Computed values

We ran HSE06 on Heusler SnCo2Sc (at 5 GPa) (remark: doubtful) and found that its volume is 15.5 Å³/atom. When SnCo2Sc (Fm-3m) at ambient pressure is measured, the volume is 14.81 Å³/atom (diffraction).

When AuInTe2 [P1] (+0.8% biaxial strain in the (001) plane) is calculated with MS0, the volume is 32.8 Å³/atom.

When Sn2InCu6Rh3 [#12] is calculated with GAM, the volume is 15.0 Å³/atom.

When Cs5CuO2Te [P4/mmm] (at 0.5 GPa) is calculated with PBEsol, the volume is 35.4 Å³/atom.

We ran HISS on stannite-type SnZnCu2Se4 (+1% biaxial strain in the (110) plane) and found that its volume is 23.4 Å³/atom. In experiments on unstrained SnZnCu2Se4 (I-42m), the volume is 22.93 Å³/atom (diffraction).

When GaFe2Ti3 [#123] is calculated with vdW-DF-cx, the volume is 13.4 Å³/atom.

When CsYCdI6 [P312] is calculated with LDA, the volume is 46.1 Å³/atom.

When MnP-type NiSi [#62] (+2.25% uniaxial strain along [010]) is calculated with r2SCAN, the volume is 11.9 Å³/atom. Measurements on unstrained NiSi (Pnma) find a volume of 12.09 Å³/atom (diffraction).